La4Ni3PtO10 in P-1 (-2% biaxial strain in the (001) plane) was studied in SevenNet-l3i5 (machine-learned potential), where its volume equals 13 Å³/atom.

B6AlPSb6 in Imm2 was studied in SevenNet-0 (machine-learned potential), where its volume equals 19 Å³/atom.

BaSbO3 in C2/m was studied in MACE-MPA-0 (machine-learned potential), where its volume equals 16 Å³/atom.

Within PBEsol, Cu2PtMn in P4/mmm (at 5 GPa) is found to have a volume of 13 Å³/atom.

Within HSE12s, Be4CdSnS6 in P2/m (remark: doubtful: it relaxed to a cell whose proportions differ from the given one's by over 8%) is found to have a volume of 16 Å³/atom.

cubic PbCsBr3 in Pm-3m was studied in r2SCAN, where its volume equals 42 Å³/atom. As measured, it has a volume of 40.45 Å³/atom (diffraction).

PdZr2Si2 in Immm was studied in PBEsol, where its volume equals 17 Å³/atom.

Within PBEsol, Y3Si in R-3m is found to have a volume of 28 Å³/atom.

Within SevenNet-0 (machine-learned potential), Ca2Sc3GaB4O14 in R3 is found to have a volume of 15 Å³/atom.

Within HSE06, Mn2Al3Ga3 in C222 (+2.4% biaxial strain in the (001) plane) (remark: doubtful) is found to have a volume of 17 Å³/atom.

TaSc2C2 in C2/c was studied in PET-MAD-S 1.6 (machine-learned potential), where its volume equals 15 Å³/atom.

Within r2SCAN, HfLa2SrO6 in R-3 is found to have a volume of 16 Å³/atom.